First-principles data

The (01-18) face of BiSc3Te2 (bismuth scandium telluride) (No. 166) was studied in r2SCAN, where its work function φ equals 3.39 eV. Within Boltzmann equation in r²SCAN, Lu2 O4 (No. 12) is found to have a relative coherence contribution to the lattice thermal conductivity at 300 K (BTE, r2SCAN) of 0.75 %, a r2SCAN Boltzmann-transport lattice thermal conductivity anisotropy (highest/lowest direction) at 300 K of 1.25, a κ_lat along the lowest-conductivity axis (T = 300 K, BTE, r²SCAN) of 18.12 W/mK, a ⟨Γ/ω⟩ (phonon BTE, r2SCAN, 300 K) of 1.12 % and a directionally averaged lattice contribution to the thermal conductivity at 300 K (DFT, r2SCAN) of 20.8 W/mK. Mg3SeS2 (Cc) was studied in r2SCAN, where its mean atomic volume equals 23.8 Å^3/atom. Within r²SCAN with spin-orbit coupling, MgSnSb2 (I-42d) is found to have an E_inv (r2SCAN, negative for inverted bands) of 0.63 eV. Within r2SCAN, the Hf-Ir-Cu compound HfIrCu (No. 62) is found to have a total magnetic moment per atom of 0.00 μB/atom. Within r2SCAN, monoclinic Cr3Se4 (C2/m) is found to have a formation energy per atom of -0.83 eV atom⁻¹. AgSbSe (Pnma) was studied in r2SCAN, where its EPC constant λ at a p-type doping level of 0.1 holes/atom (r2SCAN) equals 0.25, its r2SCAN ωln for hole doping of 0.1 per atom equals 6.2 meV, its anisotropic Tc at a doping of 0.1 holes per atom (r2SCAN) equals 0.0 K and its r2SCAN Tc for p-type doping of 0.1 holes per atom equals 0.0 K. quadruple perovskite NdCu3Fe4O12 was studied in r2SCAN (remark: 4f moments left out), where its maximum atomic magnetic moment μ_max equals 3.36 μ_B, its μ0M equals 0.83 T, its absolute spin polarisation at the Fermi level equals 92 % and its FM stabilisation energy against the most favourable competing order equals 18 meV per magnetic atom. Ba3MnO5 (barium manganese oxide) (No. 140) was studied in r²SCAN+U, where its bulk modulus B0 equals 79 GPa. In experiments on AgGaTe2 (I-42d), the volume is 29.51 Å³/atom (diffraction). AgGaTe2 (I-42d) was studied in r²SCANh, where its mean atomic volume equals 30.6 Å^3/atom. the Mg-Cu-Sn compound MgCuSn (No. 216) was studied in r²SCAN, from the optical spectrum, where its free-carrier plasma energy equals 7.11 eV. Within Boltzmann equation in r²SCAN, with S's mass set to 5.8, chalcopyrite copper aluminium disulphide (temperature: 300, mass of: S, mass: 5.8) is found to have an average lattice thermal conductivity at 300 K (BTE, r2SCAN) with the atomic mass of one element changed of 10.90 W/mK, a r2SCAN Boltzmann-transport lattice thermal conductivity κl along the best-conducting direction at 300 K after mass substitution on one element of 11.30 W/mK, a lowest directional κL at 300 K (r2SCAN, phonon BTE, mass of one element altered) of 10.70 W/mK, a lattice thermal conductivity anisotropy κ_max/κ_min at 300 K with one element's mass changed (BTE, r2SCAN) of 1.06, an isotopically pure average lattice thermal conductivity at 300 K (r2SCAN, BTE, one element's mass changed) of 11.00 W/mK and a mean relative phonon linewidth at 300 K (BTE, r2SCAN, one element's mass changed) of 1.29 %. Experiment gives Cd2GeO4 (amorphous) an optical gap of 3.4 eV. Experiment gives Cd2GeO4 (olivine, Pnma) a density of 6.4 g/cm³ (direct density measurement). Cd2GeO4 (P4322) was studied in HSE06, where its calculated minimum direct energy gap equals 2.30 eV, its calculated band gap in the presence of spin-orbit coupling equals 2.29 eV, its mass per unit volume equals 6.86 g/cm^3 and its energy relative to competing phases equals 50 meV atom⁻¹. Within r2SCAN, SrCa3O4 (strontium calcium oxide) (No. 221) is found to have a mean atomic volume of 14.7 Å^3/atom. Within r²SCAN, from the optical spectrum, Ti2WSi2 (titanium tungsten silicide) (No. 127) is found to have a free-carrier plasma energy of 2.88 eV. BaCaSi (barium calcium silicide) (No. 62) was studied in vdW-DF-cx, where its mean atomic volume equals 31.8 Å^3/atom. Within r²SCAN+rVV10, K2NaInAs2 (potassium sodium indium arsenide) (No. 72) is found to have a bulk modulus B0 of 25 GPa. Cs2 I4 O11 (No. 173) was studied in HSE06, where its formation energy per atom equals -0.56 eV atom⁻¹. BaSr3Zr4O12 (barium strontium zirconium oxide) (No. 6) was studied in r2SCAN, where its static dielectric constant equals 39.6. MgCdTe2 (magnesium cadmium telluride) (No. 122) (temperature: 600, bands: hse06, carriers: electrons, doping: 19) was studied in AMSET without the carriers' screening of phonons (r²SCAN's bands fitted to HSE06's, with spin-orbit coupling), where its AMSET-predicted Seebeck coefficient α at 600 K for 10¹⁹ cm⁻³ electron doping equals -168 μV K⁻¹, its peak n-type thermoelectric power factor S²σ at 600 K from AMSET equals 3.7 μW/(cm K²), its (S²σ)_max along the best-performing axis (n-type, T = 600 K, AMSET) equals 3.7 μW/(cm K²), its n-type power factor anisotropy at 600 K (AMSET, best-axis peak over worst-axis value at the same doping) equals 1.1 and its maximum n-type thermoelectric figure of merit at 600 K for an assumed κL equals 0.19. Within HSE06+D3, Mg1 Se1 Te1 Zn1 (No. 160) is found to have a total magnetic moment per atom of 0.00 μB/atom. Within r2SCAN, the (001) face of V5AlC2 (vanadium aluminum carbide) (No. 71) is found to have a surface formation energy of 2.35 J m⁻². Within r2SCAN, the (061) face of Ca-Au-Bi compound Ca3Au2Bi2 (No. 65) is found to have a surface formation energy of 0.60 J m⁻². Within r2SCAN, the (010) face of ZrNb2C2 (zirconium niobium carbide) (No. 71) is found to have a surface formation energy of 2.15 J m⁻². K1 La1 Na1 O5 Ta1 (No. 129) was studied in r²SCAN+rVV10, where its mass per unit volume equals 5.59 g/cm^3, its energy relative to competing phases equals -17 meV atom⁻¹ and its energy of cohesion equals 6.22 eV atom⁻¹. Within r2SCAN, ScInS3 (scandium indium sulfide) (No. 141) is found to have a calculated band gap of 1.83 eV. L10 PdAu(110) surface was studied in r2SCAN, where its work function φ equals 5.31 eV. Zn2GeSiN4 (Pmn21) was studied in r2SCAN, where its total magnetic moment per atom equals 0.00 μB/atom. Within r²SCAN+rVV10, the (112) face of Cs-Hg-Bi compound CsHg3Bi (No. 63) is found to have a surface formation energy of 0.43 J m⁻². Within optB86b-vdW, the Ta-W compound TaW7 (No. 123) is found to have a mean atomic volume of 16.1 Å^3/atom. Hg3BeSe4 (mercury beryllium selenide) (No. 121) was studied in r2SCAN, where its mass per unit volume equals 7.47 g/cm^3, its energy relative to competing phases equals 29 meV atom⁻¹ and its energy of cohesion equals 2.31 eV atom⁻¹. Sr2TaVO6 (I4/m) was studied in HSE06 (remark: without scattering by spins), where its κph(300 K) along a from HSE06 Boltzmann transport calculations equals 4.31 W/mK, its bb component of the lattice thermal conductivity tensor at 300 K (BTE with HSE06 force constants) equals 4.31 W/mK, its κL,c (300 K, BTE, HSE06) equals 5.31 W/mK, its isotropic average of κl at 300 K in the absence of isotopic disorder (HSE06 Boltzmann transport calculation) equals 4.65 W/mK and its lattice thermal conductivity along the most conductive direction at 300 K from the Boltzmann transport equation with HSE06 equals 5.31 W/mK.